Calculated properties

- trigonal Sc<sub>3</sub>As<sub>2</sub>S (space group P-3m1), +2.4% biaxial strain in the (0001) plane: r²SCAN cell volume per atom 20.2 A^3/atom
- monoclinic Pb<sub>2</sub>ZrSnO<sub>7</sub> (space group C2): PBEsol cell volume per atom 13.8 A^3/atom
- half-Heusler RhHfAs: PBEsol cell volume per atom 18.1 A^3/atom
- Ga2N (space group R-3m): r²SCAN cell volume per atom 12.4 A^3/atom
- cubic RhMn<sub>3</sub> (space group Pm-3m), +2.25% biaxial strain in the (001) plane: MACE-MPA-0 (machine-learned potential) cell volume per atom 13.1 A^3/atom
- YFe2Al2C (space group P4/mmm): MS-PBEl cell volume per atom 13.7 A^3/atom
- orthorhombic TiHfGe (space group Ima2): HSE06 cell volume per atom 17.7 A^3/atom
- tetragonal ScGeO (space group P4/nmm): vdW-DF3-opt2 cell volume per atom 14.3 A^3/atom
- cubic ordered Mg<sub>0.75</sub>Hg<sub>0.25</sub>S (space group P-43m), at 3 GPa: GAM cell volume per atom 22.8 A^3/atom
- monoclinic AlPt<sub>2</sub>Fe<sub>2</sub> (space group C2/m): MACE-MPA-0 (machine-learned potential) cell volume per atom 14.0 A^3/atom
- orthorhombic PtRb<sub>2</sub>Se<sub>2</sub> (space group Immm), +1.2% biaxial strain in the (100) plane: B3LYP cell volume per atom 32.0 A^3/atom
- rhombohedral AsOF (space group R-3m): PBEsol cell volume per atom 12.5 A^3/atom
- hexagonal Rh (rhodium metal) (space group P6<sub>3</sub>/mmc), -1% biaxial strain in the (0001) plane: GFN1-xTB (tight binding) cell volume per atom 14.2 A^3/atom; vs observed: unstrained Rh (Fm-3m): volume 13.75 Å³/atom (diffraction)
- rhombohedral Sn<sub>3</sub>ZrS<sub>6</sub>Se<sub>2</sub> (space group R-3m): PET-MAD-S 1.6 (machine-learned potential) cell volume per atom 24.7 A^3/atom
- cubic CoFeNbSi (space group F-43m): PET-OMat-S (machine-learned potential) cell volume per atom 12.8 A^3/atom
- Heusler InCu<sub>2</sub>Ti (space group Fm-3m): PBEsol+SOC cell volume per atom 14.6 A^3/atom; vs observed: volume 15.05 Å³/atom (diffraction)
- Nb3W5 (space group Im-3m): PET-OMAD-S (machine-learned potential) cell volume per atom 16.3 A^3/atom
- tetragonal AgTa<sub>2</sub> (space group I4/mmm): PET-OMAD-S (machine-learned potential) cell volume per atom 17.2 A^3/atom
- Cs4KCuO2S (space group P4/mmm): PBEsol cell volume per atom 32.5 A^3/atom
- orthorhombic Ag<sub>4</sub>HfMg (space group Cmmm), at 1.5 GPa: OFR2 cell volume per atom 17.3 A^3/atom
- monoclinic Ga<sub>2</sub>CuLiSe<sub>2</sub>S<sub>2</sub> (space group C2): r²SCAN cell volume per atom 20.7 A^3/atom
- NaYF4 (space group P4/mmm): r²SCAN cell volume per atom 13.0 A^3/atom
- monoclinic Lu<sub>3</sub>K<sub>3</sub>Se<sub>4</sub>S<sub>2</sub> (space group C2/m): PET-MAD-S 1.6 (machine-learned potential) cell volume per atom 27.1 A^3/atom
- orthorhombic CoGe<sub>2</sub> (cobalt digermanide) (space group Cmce), +1.5% biaxial strain in the (001) plane: r²SCAN cell volume per atom 14.4 A^3/atom